First-principles data

1. HfPbO3 (No. 87): DFT (PBEsol) hole mass (harmonic mean over directions) 1.218 m_e
2. Zr4IrCu3 (P4/mmm): DFT (PBEsol) formation energy -0.32 eV/atom
3. Cr3Zr10Ge (No. 40): DFT (PBE) lattice constant a 8.701 Å, lattice constant b 15.14 Å, lattice constant c 8.744 Å
4. TaWSe3Te (No. 156): PBE+D3(BJ) density 9.348 g/cm³, mean distance to the nearest neighbour 2.597 Å, lattice constant a 3.395 Å, lattice constant c 12.98 Å, mean distance from the Ta site to its 6 nearest neighbours 2.671 Å
5. TiMo3Ge8 (Pm), -1% uniaxial strain along [100]: DFT (PBEsol) calculated band gap 0.00 eV
6. NbV2TiO8 (No. 6): PW91 volume 16.7 Å³/atom
7. SbBN2 (No. 12): rev-vdW-DF2 volume 12.2 Å³/atom
8. TaMnSrO5 (No. 15): PBE+U volume 14.0 Å³/atom
9. anatase-type SnO2: PW91 bulk modulus 124 GPa [experiment: SnO2 (cassiterite (rutile structure), P42/mnm): bulk modulus = 212.3 GPa (298 K, adiabatic)]
10. Hg3CdS2Te2 (P4/mmm): SCAN density of states within about 0.2 eV of the Fermi level 0.488 states/eV per atom
11. antifluorite Rb2Te (No. 225): GW (G₀W₀@PBE) calculated smallest direct gap 3.567 eV
12. SnO, sheet, +4.8% uniaxial strain along a shortest lattice vector, other dimensions held: DFT (r2SCAN) ionization potential 5.53 eV
13. Janus SnSSe, -1.5% biaxial strain in the (0001) plane: DFT (LDA) electron effective mass 0.29 m_e
14. ScLuSi2O7 (No. 5): DFT (r2SCAN) lattice constant a 6.654 Å, lattice constant b 8.662 Å, lattice constant c 4.698 Å, density 4.866 g/cm³, mean distance to the nearest neighbour 1.723 Å, β of the conventional cell 102.0 °
15. PbCs4Cl6 (No. 167), -1.6% biaxial strain in the (11-20) plane: DFT (PBE) calculated band gap 4.17 eV [experiment: unstrained PbCs4Cl6 (R-3c): optical gap = 4.37 eV (optical absorption)]
16. Hg2Pb3Se5 (No. 12): vdW-DF-cx calculated band gap 0.29 eV
17. Pt3S3Te2Se, 2D sheet, -1% biaxial strain in its plane: DFT (LDA) (remark: doubtful) electron affinity 4.15 eV
18. fluorite HfO2: DFT (PBEsol) (remark: doubtful) elastic constant C11 595.8 GPa, elastic constant C12 110.4 GPa, Poisson's ratio (Hill average) 0.307, longitudinal speed of sound in a polycrystal 6.261 km/s [experiment: HfO2 (phase not stated): Poisson's ratio = 0.25 (bulk value)]
19. InGaS2 (P-6m2): PBE+D3(BJ) hole mass (harmonic mean over directions) 0.358 m_e, shear modulus (Hill average) 18.94 GPa, Young's modulus (Hill average) 47.48 GPa, elastic constant C11 89.64 GPa, elastic constant C12 26.90 GPa
20. Ni3LiNa2O6 (No. 2), -4.5% biaxial strain in the (010) plane: RPBE density of states within about 0.4 eV of the Fermi level 0.350 states/eV per atom, spin polarisation near the Fermi level 89.65 %, largest spin moment on one atom 0.793 μB
21. ordered W0.25Mo0.75S0.25Se1.75, 2D sheet, +1% biaxial strain in its plane: DFT (PBE) (remark: doubtful) electron affinity 4.08 eV
22. ZnMg2O3 (No. 164), -0.8% uniaxial strain along [0001]: DFT (r2SCAN) lowest optical phonon at the zone centre (negative if imaginary) 145.9 cm⁻¹, mean electronic relative permittivity 3.451, long-wavelength refractive index (mean over directions) 1.858, birefringence (extraordinary less ordinary index) -0.023
23. K2Te (No. 225): GW (G₀W₀@LDA) calculated smallest direct gap 3.596 eV
24. ZrReSe4 (P-6m2), +2.4% uniaxial strain along [11-20]: rev-vdW-DF2 density of states within about 0.2 eV of the Fermi level 0.570 states/eV per atom